PbFCl-type SrClF
functional: r²SCAN+D4
heat of formation: -3.65 eV atom⁻¹

Pb5S2I6 in C2/m
functional: r²SCANh
heat of formation: -0.75 eV atom⁻¹

EuSe2 in I4/mcm
functional: HSEsol
heat of formation: -1.54 eV atom⁻¹

PtPb in P63/mmc
functional: BEEF-vdW
heat of formation: -0.20 eV atom⁻¹
measured: formation enthalpy -69 kJ/mol (give or take 0.034, by direct synthesis calorimetry)